HSE06 hybrid DFT gives AgCaAs (space group I4/mmm, tetragonal) a cell volume per atom of 22.5 Å3/atom. Experimentally, AgCaAs (P-62m) has a volume of 21.32 Å³/atom (diffraction).

SCAN+rVV10 predicts that Ir₃Ti₂La (space group P4/mmm, tetragonal) has a cell volume per atom of 16.7 Å3/atom.